First-principles data

- AgCd2InS4 (space group I-42m): PBEsol second-order elastic constant C13 55.82 GPa, second-order elastic constant C33 74.53 GPa, second-order elastic constant C44 24.47 GPa, Voigt-Reuss-Hill Poisson ratio ν_VRH 0.376, aggregate compressional wave velocity V_P 4.150 km s⁻¹, transverse acoustic velocity v_T in polycrystalline form 1.848 km s⁻¹
- SrTiF6 (space group R-3m): vdW-DF2 hole effective mass (harmonic mean over directions) 2.960 m_e
- C₈H₉NSe (space group P1̄): rVV10 average volume per atom 10.3 A^3/atom
- C₁₄H₁₄Cl₂N₂OZn (space group P1̄), external pressure of 2 GPa: LDA (remark: doubtful) effective mass of electrons 6.19 m_e
- Hf₄TiMo (space group Amm2), external pressure of 4 GPa: optB88-vdW N(E) within ~0.2 eV of E_F 1.198 states/eV per atom
- Sr2MgNbO6 (space group C2/m), -1.5% biaxial strain in the (001) plane: r2SCAN first-shell Nb bond distance (max.) 1.969 Å, strain perpendicular to the (001) plane 1.163 %
- PbFCl-type ErOCl: HSE06 net magnetic moment μ 1.00 μB/atom
- SrO (space group P6₃/mmc), +1% biaxial strain parallel to (112̄0): SCAN E_onset (α = 10 μm⁻¹) 4.170 eV, reflectivity at 589 nm 10.83 %, n at 589 nm 1.981, imaginary part of the refractive index at 589 nm 0.000, n at 193 nm 1.734, imaginary part of the refractive index at 193 nm 0.850; vs measured: unstrained SrO (Fm-3m): refractive index = 1.87 (at 589.3 nm, 293 K)
- C₈H₆Se₂ (space group P2₁/c), external pressure of 1 GPa: LDA hole effective mass (harmonic mean over directions) 1.797 m_e
- TiPt₂Al₄ (space group R3̄m), -0.75% biaxial strain parallel to (112̄0): PBEsol average volume per atom 15.5 A^3/atom
- BiSbSe₃ (space group Cc): LDA (remark: doubtful: it includes the strain energy of another functional's geometry) formation energy per atom -0.21 eV/atom
- YAl3N4 (space group R3m): PET-OMat-S (machine-learned potential) average volume per atom 12.4 A^3/atom
- ordered Zr₀.₇₅Ti₀.₂₅Se₂ (space group P4̄3m): r2SCAN (remark: doubtful) hole effective mass (harmonic mean over directions) 0.504 m_e
- Sr₃SiO (space group Imma), under biaxial strain of +1% in the (100) plane, other dimensions fixed: HSE06 calculated bandgap energy 0.64 eV; vs measured: Sr3SiO (Pnma): optical gap = 0.84 eV (from a Tauc plot for a direct gap, at room temperature, by diffuse reflectance, on a pressed powder)
- C₂As₂F₁₂N₂Te₄ (space group P2₁/c), external pressure of 2 GPa: rVV10 effective mass of electrons 1.20 m_e
- ordered CsBaP₀.₅As₀.₅ (space group P4mm): PBEsol hole effective mass (harmonic mean over directions) 0.965 m_e, Hill-averaged shear modulus G_H 5.11 GPa, VRH-averaged elastic modulus E 13.80 GPa, second-order elastic constant C11 27.03 GPa, second-order elastic constant C12 4.37 GPa